Crystal	Space group	System	measured	Method	Remark	Result
an extra Mo atom in amorphous HfSiO4	-	charge +2, mean over cells	-	r2SCAN+rVV10 on r2SCAN geometries	not checked against measurements; a learned potential made the glass	barrier to migrate 10 Å from its lowest site 2.48 eV
iPr-dad adsorbed on Ni/Si-terminated NiSi(111)	-	iPr-dad: 1,4-diisopropyl-1,4-diazabutadiene	-	rev-vdW-DF2	this method missed its lab check on binding energies; the surface itself rearranges	harmonic free energy of adsorption at 10 Pa (200 °C) -1.85 eV; harmonic free energy of adsorption at 10 Pa (300 °C) -1.51 eV; harmonic free energy of adsorption at 10 Pa (400 °C) -1.18 eV
amorphous InGaZnO4	-	Zn atom (bonded to 4 O; 3.32 Å from the defect) at interstitial H (charge -1; as H on metal; nearest metals Zn at 1.7 Å, Zn at 1.7 Å, Zn at 2.6 Å, Zn at 2.8 Å and Zn at 3.3 Å)	-	LAK on r2SCAN geometries	such values missed their lab check; a learned potential made the glass; usually not the lowest form at this charge; includes a lasting rearrangement of the glass	quadrupole coupling C_Q of ⁶⁷Zn 20.9 MHz
scandium trialuminide	No. 221	isolated 0.61 nm thick (100) slab, thickness 3 atomic layers, two Al-terminated surfaces, plus an ordered top-side O adlayer, areal density 6 at./nm², T = 300 K, I ∥ [010]	-	PBEsol on rescaled r2SCAN geometries	not checked against measurements	ballistic conductance per width 4.60 G₀/nm; ballistic conductance per cross-sectional area 0.583 ×10¹⁵ S/m²; ratio to the bulk's ballistic conductance per area 0.998; ratio to the bulk's conductivity (at the same constant relaxation time) 0.733; ratio to the clean film's ballistic conductance (along the same crystal direction) 0.811
Ta	P42/mnm	Co on Ta's site, the lowest of the inequivalent sites	-	r²SCAN	not checked against measurements	solution energy (against bulk Co) -0.06 eV
IrSi	Pnma	(011) surface, outer planes as cut: Ir2/Si2/Si2/Ir2 at depths of 0.0/0.8/1.9/2.7 Å, axes: 5.6 × 3.3 × 6.3 Å	IrSi (Pnma): work function 5.08 eV (photoemission in UHV)	RPBE//rev-vdW-DF2	not checked against measurements	work function 4.54 eV
amorphous HfO2 with 6.7 OH per nm²	-	reaction O-H* + HfI4 → O-HfI3* + HI at a full inhibitor layer of butanethiol (bound by BuSH + OH* → C4H9S* + H2O; 3.3 per nm²), less one molecule per cell,, 1.19 nm² cell	-	optB88-vdW//r2SCAN+rVV10	not checked against measurements; one patch of a glass that a learned potential made	reaction energy (from the separated reactants to the adsorbed products) -1.10 eV
the reaction CH2OH* → CH2* + OH* on Si-terminated TaSi2(10-12)	-	-	-	harmonic transition-state theory on RPBE//rev-vdW-DF2	-	log10 of the forward rate constant in s⁻¹ (200 °C) 5.5; log10 of the forward rate constant in s⁻¹ (300 °C) 6.9; log10 of the forward rate constant in s⁻¹ (400 °C) 7.9
non-crystalline SiO2 with 4.1 surface OH groups per square nanometer	-	reaction O-[C3H9Si]* + WCl5 → O-WCl4* + [C3H9Si]Cl at a full inhibitor layer of (dimethylamino)trimethylsilane (bound by SiMe3(NMe2) + H* → SiC3H9* + C2H7N; 2.8 per nm²), less one molecule per cell,, 1.45 nm² slab cell, gas phase at 10 Pa	-	transition-state theory on rev-vdW-DF2//r2SCAN+rVV10	not checked against measurements; an unconfirmed saddle; one patch of a glass that a learned potential made; the slab has a lower form; with estimated vibrations	log10 of the rate constant of the reaction from the adsorbed state in s⁻¹ (400 °C) -0.2
third transition state in the aqueous cleavage of the Si-O bond of Si(OH)3-OTi(OH)3 (a cluster model of a silicate of Ti) by HF	-	3 further explicit waters, etchant at 1 mol/L, associative path; at this point: Si-O breaks	-	B3LYP-D4/C-PCM	-	Si-O distance (bond to the leaving group) 2.216 Å; magnitude of the imaginary frequency 151 cm-1
non-crystalline Al2O3 with 7.2 surface OH groups per square nanometer	-	tricarbonyl(trimethylenemethane)ruthenium adsorbed on a full inhibitor layer of acetylacetone (enol) (bound by Hacac + OH* → C5H7O2* + H2O; 3.6 per nm²), 1.11 nm² of surface per supercell	-	transition-state theory on ωB97M-V//r2SCAN+rVV10	not checked against measurements; one patch of a glass that a learned potential made; the slab has a lower form; with estimated vibrations	log10 of the rate constant of molecular desorption in s⁻¹ (150 °C) 11.1; log10 of the rate constant of molecular desorption in s⁻¹ (250 °C) 12.4
Ru(acac)3 adsorbed on bare Ru(0001)	-	adsorbed as the whole molecule, 0.63 per square nanometre	-	r2SCAN+rVV10	this method missed its lab check; partly dissociated, with a bond stretched by over 18%	adsorption energy (negative if bound) -4.39 eV
tetragonal ZrO2 (P42/nmc) whose cation sites are 6.25% Y and 3.12% Ce and whose O sites are 1.56% vacant for charge compensation	-	zero external stress, random alloy modelled by one Zr29Y2CeO63 SQS	-	HSE06	not checked against measurements	shortest edge of the pseudocubic cell 5.104 Å; middle edge of the pseudocubic cell 5.113 Å; longest edge of the pseudocubic cell 5.181 Å
α-Ti	P63/mmc	Mg on Ti's site next to a vacancy of Ti, in the lowest form on its migration path	-	r²SCAN	a rival form or path lies close; the same calculation in PBEsol missed its lab check	relaxation volume -2.6 Å³
gas-phase dissociative electron attachment e⁻ + AlMe3(AsH3) → AlMe2(AsH3)⁻ + CH3	-	-	-	B2GP-PLYP-D3(BJ)//ωB97X-D3(BJ)	not checked against measurements	thermochemical threshold energy at 0 K 2.84 eV
bare wurtzite ZnO(10-10) surface	-	surface Zn atom (bonded to 3 O, and to N of the adsorbate; level with the adsorbate-free surface's top heavy atom; Zn-O 1.94 to 2.06 Å, Zn-adsorbate N 2.03 Å) beside the adsorbed product of the step Hf(NMe2)4 → Hf(NMe2)3* + NMe2*, surface coverage 0.75 nm⁻²	-	HSE06 ΔSCF on r2SCAN+rVV10 geometries	its lab check passed, but had no case like this; the product may have lower forms	core-level Zn 2p3/2 binding-energy shift (relative to the substrate's own line) 0.47 eV
Mo/o-Hf0.5Zr0.5O2/Mo stack in short circuit ((001)-oriented Pca2_1 film, (110)-oriented metal)	-	8-cation-layer monodomain film, cation-ordered, sharp interfaces, bcc Mo electrodes strained to the film lattice, 1/2 excess O per terminal cation at the top interface, P referenced to cubic fluorite and directed away from the top electrode	-	TASK on r2SCAN+rVV10 geometries	not checked against measurements	out-of-plane electric field in the film (negative if it opposes the polarization) -0.2 MV/cm
amorphous In-Ga-Zn oxide (In:Ga:Zn = 3:1:2)	-	Ga atom (bonded to 4 O at 1.82 to 1.87 Å) (the lower in coupling of 2 such), defect-free, quenched sample 5	-	HSE06 on r2SCAN geometries	such values missed their lab check; a learned potential made the glass	quadrupole coupling C_Q of ⁷¹Ga -9.9 MHz
fragmentation of surface-bound SiCl2N(CH3)2 into surface-bound N(CH3)2 and SiCl2 on the silicon-terminated (10-11) face of MoSi2 in its hexagonal form	-	-	-	rev-vdW-DF2	this method missed its lab check; no saddle was found on the path	energy of the proposed path's top above the adsorbed reactant 0.48 eV
the reaction CH4* → CH3* + H* on Al/Ir-terminated IrAl(110)	-	-	-	r2SCAN+rVV10//rev-vdW-DF2	the same calculation in rev-vdW-DF2 missed its lab check	activation barrier from the adsorbed reactant 0.53 eV; energy of the transition state relative to the gas-phase reactant 0.39 eV
La2Te5 (lanthanum telluride)	No. 63	r2SCAN-optimized geometry with lattice parameters a < c < b	-	LAK + Boltzmann transport with a constant mean free path	not checked against measurements; without dispersion, so weakly bound layers or chains may lie too far apart	transverse orbital magnetoresistance Δρ/ρ (averaged over three axes, with field times mean free path at 100 T nm) 3.4 %; transverse orbital magnetoresistance Δρ/ρ (averaged over three axes, with field times mean free path at 1000 T nm) 200 %; longitudinal orbital magnetoresistance Δρ/ρ (averaged over three axes, with field times mean free path at 100 T nm) 4.2 %; longitudinal orbital magnetoresistance Δρ/ρ (averaged over three axes, with field times mean free path at 1000 T nm) 21 %
Si0.5Ge0.5(100)-(2×1) with the dangling bond of each dimer atom saturated by one Cl	-	reaction Si2H6 → SiH2(SiH3)* + H* (opening one of the surface's Si-Ge bonds), 1.22 nm² of surface per supercell	-	HSE06-D3(BJ)//r2SCAN+rVV10	not checked against measurements; one random arrangement of the alloy	reaction energy (from the separated reactants to the adsorbed products, with the surface annealed) 0.07 eV
the reaction cyclo[BBB]* → BBB* on Mo(110)	-	-	-	rev-vdW-DF2	-	B-B distance in the transition state (breaking bond) 2.08 Å; magnitude of the transition state's imaginary frequency (rigid slab) 285 cm-1; net Bader charge on the adsorbate in the transition state -1.28 e; zero-point correction to the forward barrier -0.02 eV
amorphous indium gallium zinc oxide with an atomic ratio of In:Ga:Zn = 2:1:2	-	O atom (bonded to 1 Ga and 3 Zn; 3.46 Å from the defect) at an O vacancy holding two H (charge +2; as one H on metal and a hydroxyl; the missing O was bonded to 3 In and 1 Ga; nearest metals Ga at 1.8 Å, In at 2.3 Å, In at 2.5 Å, In at 2.5 Å and Ga at 3.6 Å)	-	r²SCAN	such values missed their lab check; a learned potential made the glass	quadrupole coupling C_Q of ¹⁷O -1.82 MHz; field-gradient asymmetry η 0.57